Computed values

tetragonal Mo5Si3, +1.5% strain along [110], no Poisson relaxation | r2SCAN meta-GGA | mean nearest-neighbour (NN) spacing 2.522 Å | d_min(Mo–first shell) 2.447 Å | d_max from Mo to its first coordination shell 3.278 Å
monoclinic Fe2Pt3Pd7 (space group C2/m) | r2SCAN meta-GGA | DOS near E_F (about ±0.4 eV) 0.827 states/eV per atom | near-E_F spin polarization -30.44 % | Hill shear modulus 70.15 GPa | VRH Young's modulus 189.0 GPa | maximum local spin moment 3.573 Bohr magnetons | ν_VRH 0.347
cubic Cr3Fe (space group Pm-3n) | PET-OMat-S (machine-learned potential) | cell volume per atom 11 A^3/atom
Cd5HgS3Te3 (space group Cm), +1.6% biaxial strain in the (001) plane | M06-SX | computed band gap E_g 1.2 eV
Mg7S5Se2 (space group R-3m), -2.4% biaxial strain in the (0001) plane | HSE06 hybrid DFT | strain component in the direction normal to (0001) 1.297 %
rhombohedral Mo6Pt7 (space group R-3m) | r2SCAN meta-GGA | DOS near E_F (about ±0.4 eV) 0.828 states/eV per atom
YRu2Zn3 (space group P6/mmm) | DFT (PBEsol) | cell volume per atom 16 A^3/atom
trigonal FeNiSe (space group P-3m1) | rev-vdW-DF2 | cell volume per atom 16 A^3/atom
cubic FeAu2Ga (space group Fm-3m) | r2SCAN meta-GGA (remark: not the ground state) | DOS near E_F (about ±0.2 eV) 0.631 states/eV per atom | average Fermi velocity 4.891 10⁵ m/s | near-E_F spin polarization -58.34 % | maximum local spin moment 3.177 Bohr magnetons
rock-salt PbTe (space group Fm-3m) | MACE-MPA-0 (machine-learned potential) | cell volume per atom 35 A^3/atom [measured: volume 33.36 Å³/atom (120 K, diffraction)]
rhombohedral Li2Lu2Pd2PbSi (space group R3m) | SCAN0 | computed E_g^dir 1.795 eV
rhombohedral ordered Cs0.75K0.25F (space group R3m) | SevenNet-l3i5 (machine-learned potential) | Hill shear modulus 8.52 GPa | VRH Young's modulus 21.86 GPa | second-order elastic constant C11 28.82 GPa | second-order elastic constant C12 11.48 GPa | second-order elastic constant C13 10.60 GPa | second-order elastic constant C33 28.52 GPa
In2Ti2O7 (space group C2/m) | B1WC | computed E_g^dir 4.668 eV
hexagonal YPt2Sn (space group P6_3/mmc) | PET-OMat-S (machine-learned potential) | E_form -1.0 eV/atom
rhombohedral MgGa2HfO6 (space group R3), ε_[0001] = +3%, uniaxial | HSE06 hybrid DFT | unit-cell parameter a 5.096 Å | lattice parameter c 14.20 Å | crystal density 6.834 g/cm^3 | mean nearest-neighbour (NN) spacing 1.949 Å | d_min(Mg–first shell) 2.067 Å | d_max from Mg to its first coordination shell 2.143 Å
trigonal ordered In0.75Ga0.25Se (space group P3m1), ε_[11-20] = -2.4%, uniaxial | r²SCAN+D3(BJ) | unit-cell parameter a 3.948 Å | lattice parameter c 16.81 Å | crystal density 5.427 g/cm^3 | mean nearest-neighbour (NN) spacing 2.588 Å | d_min(Se–first shell) 2.502 Å | d_max from Se to its first coordination shell 2.627 Å
monoclinic CoPSe (space group P2_1/c), -1.2% biaxial strain parallel to (100) | TPSS (remark: doubtful: the gap is so narrow that the bands may be crossed or inverted) | computed band gap E_g 0.1 eV
monoclinic Co2Cu5Ni5 (space group C2/m), +0.75% biaxial strain parallel to (001) | r2SCAN meta-GGA | computed band gap E_g 0.0 eV
tetragonal Ru2RhAl (space group P4/mmm) | rSCAN | DOS near E_F (about ±0.2 eV) 1.183 states/eV per atom | average Fermi velocity 3.164 10⁵ m/s
triclinic C10H14O4Pt (space group P-1), at 1.5 GPa | rVV10 | cell volume per atom 8 A^3/atom [measured: C10H14O4Pt (P-1) at ambient pressure: volume 9.54 Å³/atom (200 K, diffraction)]
SrTa4O11 (space group P6322) | ωB97X | computed E_g^dir 10.31 eV
monoclinic LaPtAu2 (space group C2/c), ε_[100] = +2.4%, uniaxial | DFT (PBEsol) | cell volume per atom 21 A^3/atom
cubic WMnFeAl (space group F-43m) | OFR2 | E_form -0.3 eV/atom
tetragonal RhPdIn2 (space group P4/mmm), P4/mmm configuration, 33% heteroatomic pairs | PBEsol+DMFT | computed band gap E_g 0.0 eV